Calculated properties

SrGaSnH [P3m1], P substitutional on Sn, 1/9 substitution; PBE; a-axis lattice constant 4.474 Å; unit-cell edge length c 5.120 Å; average distance from the impurity site to the 3 nearest atoms 2.507 Å; ΔV/V (per-atom volumes) -1.644 %
SnGe$_{2}$SeTe$_{2}$ [Cm], (010) slab, film 4.2 angstroms in thickness; HSE06@PBE; calculated E$_{g}$^dir 1.379 eV
Li$_{2}$NbBiO$_{6}$ [R-3], (11-20) slab, film 5.2 angstroms in thickness; LDA; E$_{vac}$ − E$_{VBM}$ 6.99 eV
CaMgF$_{4}$ [Cmmm], (010) slab, film 7.1 angstroms in thickness; PET-MAD-S 1.6 (machine-learned potential); surface formation energy 0.56 J/m2
TaW$_{2}$ZrSe$_{6}$S$_{2}$ [Pm]; r2SCAN+D3(BJ); atomic volume 21.3 Å3/atom
ordered AlAs$_{0.5}$Sb$_{0.5}$ [P1], neutral Al vacancy (site 1 of 6), 24-atom simulation cell; PBE; mean radial shift ⟨Δr⟩ of the defect's first neighbours (negative if inward) -0.174 Å; maximum change in position of a host atom 0.309 Å
Bi$_{2}$Sb$_{4}$Te$_{9}$ [P1], neutral Bi vacancy (site 2 of 2), 30 atoms per supercell, pure elements as reference; PBE+D3(BJ); formation enthalpy 1.86 eV
Ti$_{2}$N$_{2}$O [Cmc2$_{1}$], (010) slab, film 12.0 angstroms in thickness; PBEsol; calculated electronic band gap 2.02 eV
Ga$_{2}$Al$_{3}$AsSb$_{4}$ [R3m], (11-20) slab, film 6.4 angstroms in thickness; PBEsol+D3 (remark: doubtful: it includes the strain energy of another functional's geometry); surface formation energy 0.80 J/m2
fcc Rh, (001) slab, film 3.8 angstroms in thickness; MEAM (force field); surface formation energy 2.91 J/m2
CoFe [Imma], (001) slab, film 15.9 angstroms in thickness; EAM (force field); surface formation energy 1.77 J/m2
MgZnSe2 [R-3m], neutral Zn vacancy, 28-atom cell, from the pure elements; MACE-MPA-0+D3(BJ) (machine-learned potential); formation enthalpy 1.99 eV
CaH$_{4}$CdO$_{4}$ [P2/m], sheet, thickness of 2 layers; PBE+D3(BJ); E$_{vac}$ − E$_{CBM}$ 1.80 eV
YB$_{12}$ [Fm-3m], (001) slab, film 11.2 angstroms in thickness; r²SCAN; work function 5.39 eV [experiment: YB12 (Fm-3m): work function = 4.6 eV]
Ti$_{2}$NbN$_{3}$ [I4/mmm], (001) slab, film 19.2 angstroms in thickness; r²SCAN; density of states N(E) averaged over approximately E$_{F}$ ± 0.2 eV 0.418 states/eV per atom
Al$_{5}$GaSe$_{6}$, sheet; r²SCAN; calculated electronic band gap 2.32 eV
ordered K$_{0.8}$Na$_{0.2}$Cl [R-3m], I substitutional on Cl (site 2 of 3), 1/15 substitution; PBE; calculated largest spacing between adjacent energy levels near the Fermi level 4.390 eV; calculated E$_{gap}$ (HOMO-LUMO) 4.390 eV
Sc$_{2}$AlGaO$_{6}$ [R3]; PBEsol; crystallographic density D$_{x}$ 4.600 g cm⁻³; average nearest-neighbor distance 1.938 Å; a-axis lattice constant 5.123 Å; unit-cell edge length c 13.47 Å; average distance d$_{avg}$ from Sc to the 6 nearest atoms 2.118 Å; average distance d$_{avg}$ from Al to the 6 nearest atoms 1.932 Å
rock-salt YN, (001) slab, film 14.6 angstroms in thickness; BLYP; calculated E$_{g}$^dir 0.270 eV [experiment: bulk YN (Fm-3m): smallest direct gap = 1.45 eV (powder, optical absorption edge)]
CdMgSSe [R3m], (11-20) slab, film 6.2 angstroms in thickness; PBEsol; surface formation energy 0.48 J/m2
CuAuTe [Cmcm], (010) slab, film 4.4 angstroms in thickness; PBEsol; calculated electronic band gap 0.00 eV
ordered In$_{0.25}$Ga$_{0.75}$Te [P3m1], As substitutional on Te (site 1 of 4), doped with 6.25% arsenic; PBE+D3(BJ); a-axis lattice constant 4.133 Å; unit-cell edge length c 16.39 Å; average distance from the impurity site to the 3 nearest atoms 2.479 Å; ΔV/V (per-atom volumes) -2.620 %
ordered Hf$_{0.5}$Zr$_{0.5}$Cl$_{4}$ [P2]; r²SCAN (remark: doubtful: it includes the strain energy of another functional's geometry); ΔE$_{f}$ -2.11 eV atom⁻¹
ordered Al$_{0.5}$In$_{0.5}$N [P-4m2]; PBEsol; atomic volume 12.8 Å3/atom
LaPdRuSn$_{2}$ [I-4m2]; PBE; density of states N(E) averaged over approximately E$_{F}$ ± 0.2 eV 0.730 states/eV per atom
Ge [Ia-3], (110) slab, 4.9 Å thick hydrogen-passivated film; LDA; calculated E$_{g}$^dir 1.527 eV
InGa$_{5}$As$_{2}$Sb$_{4}$ [P3m1], neutral As vacancy (next to 1 Ga and 3 In), 36-atom simulation cell; r²SCAN; mean radial shift ⟨Δr⟩ of the defect's first neighbours (negative if inward) -0.436 Å; maximum change in position of a host atom 0.453 Å
Al3GaO6 [R3]; MACE-MPA-0 (machine-learned potential); atomic volume 9.0 Å3/atom
LiZnPS$_{4}$ [I-4], (100) slab, film 11.4 angstroms in thickness; PBEsol; surface formation energy 0.31 J/m2
zinc-blende AlN, (110) slab, film 15.6 angstroms in thickness; PBE0@PBE; E$_{vac}$ − E$_{CBM}$ 2.29 eV [experiment: AlN (P63mc): electron affinity = 1.9 eV]
MnSe [Fm-3m]; RPBE (remark: not the ground state); density of states N(E) averaged over approximately E$_{F}$ ± 0.2 eV 0.550 states/eV per atom; Fermi-surface average of v$_{F}$ 5.637 10⁵ m/s; spin polarization near the Fermi level -18.84 %; maximum spin magnetic moment on a single atom 4.052 Bohr magnetons
sphalerite ZnSe; PBE; calculated electronic band gap 1.22 eV [experiment: band gap = 2.58 eV (298 K, direct)]